Cs$_{2}$TeCl$_{2}$Br$_{4}$ in I4/mmm, at the lattice parameters of Rb$_{2}$TeCl$_{2}$Br$_{4}$ by r²SCAN (remark: without LO-TO splitting) => maximum zone-center phonon frequency (no LO-TO splitting) 258 cm⁻¹
PdCuBiO in P4/nmm by MACE-MPA-0 (machine-learned potential) (remark: without LO-TO splitting) => maximum zone-center phonon frequency (no LO-TO splitting) 496 cm⁻¹
h-BN, under biaxial strain of +2.4% in the (0001) plane by r²SCAN+rVV10 (remark: without LO-TO splitting) => maximum zone-center phonon frequency (no LO-TO splitting) 1233 cm⁻¹ [lab value: unstrained BN (hexagonal, AA' stacking, P63/mmc): highest zone-centre phonon 1366 cm⁻¹ (Raman spectroscopy)]
HfNbRuZn in I4/mmm, shear strain of +1.12% between the [001] and [110] directions by MACE-MPA-0 (machine-learned potential) (remark: doubtful: it relaxed to a cell whose proportions differ from the given one's by over 8%; without LO-TO splitting) => maximum zone-center phonon frequency (no LO-TO splitting) 200 cm⁻¹